Task: estimate the r²SCAN result for TlInCdGeTe4 [I222].
Answer: E_f -0.29 eV/atom

Task: estimate the HSE result for AuCuO₂ [R-3m, No. 166] (remark: doubtful: it includes the strain energy of another functional's geometry).
Answer: E_f 0.23 eV/atom

Task: estimate the MACE-MPA-0 (machine-learned potential) result for CoNi₂Ag₃Al₆ [Pm, No. 6].
Answer: E_f -0.29 eV/atom

Q: What does vdW-DF-cx give for Cd4Zn2S3Se3 [C2/m] (remark: doubtful: it includes the strain energy of another functional's geometry)?
A: The E_f is -0.59 eV/atom.

Q: What does RPA@r2SCAN give for CdO (cadmium oxide) [P6₃mc, No. 186]?
A: The E_f is -1.18 eV/atom.
As measured, CdO (Fm-3m) has a formation enthalpy of -258.4 kJ/mol (298 K, Kubaschewski thermochemical tables).

Q: What does r²SCAN give for CdAlSbS [R3m, No. 160]?
A: The E_f is -0.58 eV/atom.

Task: estimate the vdW-DF3-opt2 result for NaAu₃ZrTe₄ [Ima2, No. 46].
Answer: E_f -0.35 eV/atom

Task: estimate the r2SCAN+D3(BJ)-ATM result for C₁₆H₁₂N₈Se₂ [P-1, No. 2].
Answer: E_f 0.09 eV/atom

Task: estimate the TPSS result for NbAsP [P2/c, No. 13] (remark: doubtful: it includes the strain energy of another functional's geometry).
Answer: E_f -0.64 eV/atom

Task: estimate the r2SCAN+rVV10 result for Ga₂Al₄As₃Sb₃ [P3m1, No. 156].
Answer: E_f -0.32 eV/atom

Task: estimate the r²SCAN result for CeSF [P63/mmc].
Answer: E_f -3.25 eV/atom

Q: What does vdW-DF-C09 give for IrAgPtNiAl4 [Pmmm] (remark: doubtful: it includes the strain energy of another functional's geometry)?
A: The E_f is -0.64 eV/atom.

Q: What does vdW-DF-C09 give for Bi2Ir2O7 [Fd-3m] (remark: doubtful: it includes the strain energy of another functional's geometry)?
A: The E_f is -1.32 eV/atom.

Q: What does r²SCAN give for MgAl₂Se₄ [Ama2, No. 40]?
A: The E_f is -1.13 eV/atom.

Task: estimate the r²SCAN result for MgGeAl₂In₂O₈ [Cm, No. 8].
Answer: E_f -2.29 eV/atom

Q: What does rev-vdW-DF2 give for MnPtS₄ [C2/m, No. 12]?
A: The E_f is -0.55 eV/atom.

Task: estimate the r²SCAN result for Sc₂Ni₆B [Fm-3m, No. 225].
Answer: E_f -0.49 eV/atom

Task: estimate the GGA-PBEsol result for Co₅Al₄Sn [P4/mmm, No. 123].
Answer: E_f -0.46 eV/atom

Task: estimate the GGA-PBEsol result for MgMn3Te4 [P-43m] (remark: not the ground state).
Answer: E_f -0.11 eV/atom

Q: What does DFT-LDA give for BaPdSi [P2₁3, No. 198] (remark: doubtful: it includes the strain energy of another functional's geometry)?
A: The E_f is -0.76 eV/atom.

Q: What does r²SCAN give for Sc₄GeTe₃ [Pm-3m, No. 221] (50% unlike-species pairs, Immm ordering)?
A: The E_f is -1.20 eV/atom.

Task: estimate the PBEsol+D3(BJ) result for MgCdHg₂Te₄ [P4mm, No. 99] (remark: doubtful: it includes the strain energy of another functional's geometry).
Answer: E_f -0.26 eV/atom

Task: estimate the DFT-LDA result for W2FeB2 [P4/mbm] (remark: doubtful: it includes the strain energy of another functional's geometry).
Answer: E_f -0.45 eV/atom

Task: estimate the GGA-PBEsol result for AgZnSbSe₂ [P2₁/m, No. 11].
Answer: E_f -0.01 eV/atom

Task: estimate the r²SCAN result for InSbH₆ [Fm-3m, No. 225].
Answer: E_f 0.38 eV/atom

Q: What does GGA-PBEsol give for NbS (niobium monosulfide) [I4₁md, No. 109]?
A: The E_f is -1.10 eV/atom.

Q: What does DFT-LDA give for Hf₄ZrSTe₉ [Cm, No. 8] (remark: doubtful: it includes the strain energy of another functional's geometry)?
A: The E_f is -0.90 eV/atom.

Q: What does PET-OMat-S (machine-learned potential) give for Cs₂MgClI₃ [Immm, No. 71]?
A: The E_f is -1.62 eV/atom.

Q: What does MACE-MPA-0 (machine-learned potential) give for Au2Cu3NiSn2 [Amm2]?
A: The E_f is -0.01 eV/atom.

Q: What does GGA-PBEsol give for CuNb2O6 [C2/m] (remark: not the ground state)?
A: The E_f is -2.16 eV/atom.

Task: estimate the r²SCAN result for SnNi3 [I4/mmm].
Answer: E_f -0.11 eV/atom
In the lab, SnNi3 (P63/mmc) shows a formation enthalpy of -93.8 kJ/mol.

Task: estimate the GGA-PBEsol result for MnReB₈ [P2/m, No. 10].
Answer: E_f -0.21 eV/atom